Computed values

Task: estimate the PBE+D3(BJ) result for trigonal SnReTeO8 in P3m1, #156.
Answer: energy of formation -1.18 eV per atom

Task: estimate the DFT-PBEsol result for trigonal Mg4SnSiO8 in P3m1, #156.
Answer: energy of formation -2.51 eV per atom

Q: What does PET-MAD-S 1.6 (machine-learned potential) give for PbSiSb2 in P3m1?
A: The energy of formation is 0.34 eV per atom.

Task: estimate the DFT (LDA) result for hexagonal MoC2 in P6222, #180.
Answer: energy of formation 1.25 eV per atom

Q: What does DFT-PBEsol give for hexagonal MnCoGe in P63/mmc, #194?
A: The energy of formation is -0.23 eV per atom.

Task: estimate the PET-OMat-S (machine-learned potential) result for tsumoite (bismuth monotelluride) (remark: doubtful: it includes the strain energy of another functional's geometry).
Answer: energy of formation -0.17 eV per atom
In the lab, it shows a formation enthalpy of -34 kJ/mol (298 K, EMF of concentration cells).

Q: What does PET-OMAD-S (machine-learned potential) give for rhombohedral Rb3Lu2P3 in R-3m, #166?
A: The energy of formation is -0.40 eV per atom.

Q: What does PBE+U give for Ca3FeCoO6 in R-3c?
A: The energy of formation is -2.45 eV per atom.

Task: estimate the PBE+U result for Cr4Cu3O8 in P-1.
Answer: energy of formation -1.51 eV per atom

Task: estimate the DFT (LDA) result for trigonal SnPb9Si6 in P3m1, #156 (remark: doubtful: it includes the strain energy of another functional's geometry).
Answer: energy of formation 0.44 eV per atom

Task: estimate the PBE+SOC result for hexagonal LiAu2CuSe2 in P-6m2, #187 (remark: doubtful: it includes the strain energy of another functional's geometry).
Answer: energy of formation -0.08 eV per atom

Task: estimate the DFT-PBE result for orthorhombic InBAsSb in Pmm2, #25.
Answer: energy of formation 0.19 eV per atom

Q: What does PET-OMAD-S (machine-learned potential) give for monoclinic W3Ta in P2/m, #10?
A: The energy of formation is -0.05 eV per atom.

Task: estimate the PET-OMAD-S (machine-learned potential) result for orthorhombic AuGa3 in Amm2, #38 (remark: doubtful: it relaxed to a cell whose proportions differ from the given one's by over 8%).
Answer: energy of formation -0.06 eV per atom

Task: estimate the r²SCAN+rVV10 result for rhombohedral RuCoNiPdSi8 in R3m, #160.
Answer: energy of formation -0.33 eV per atom

Task: estimate the DFT-PBEsol result for PtCo7Si4 in Pmm2.
Answer: energy of formation -0.46 eV per atom

Q: What does DFT-PBE give for monoclinic TiC2O6 in C2, #5 (remark: doubtful: it includes the strain energy of another functional's geometry)?
A: The energy of formation is -1.59 eV per atom.

Q: What does PET-OMat-S (machine-learned potential) give for rhombohedral Sc2InB2N5 in R-3m, #166?
A: The energy of formation is -0.03 eV per atom.

Q: What does DFT-PBE give for tetragonal CaSrZr2O6 in P4/mmm, #123?
A: The energy of formation is -3.19 eV per atom.

Q: What does DFT (r2SCAN) give for orthorhombic FeNi3Si8 in Cmmm, #65?
A: The energy of formation is -0.36 eV per atom.

Q: What does MACE-MPA-0 (machine-learned potential) give for monoclinic CoPdNi2Si8 in Cm, #8?
A: The energy of formation is -0.35 eV per atom.

Task: estimate the DFT-PBEsol result for cubic KCaSnNbO6 in F-43m, #216.
Answer: energy of formation -2.39 eV per atom

Task: estimate the SevenNet-0 (machine-learned potential) result for orthorhombic Pb3ZrTi2O9 in Cmmm, #65.
Answer: energy of formation -2.35 eV per atom

Q: What does DFT-PBE give for a 2D form of chromium thiophosphate (CrPS4) (remark: doubtful: it includes the strain energy of another functional's geometry)?
A: The energy of formation is -0.44 eV per atom.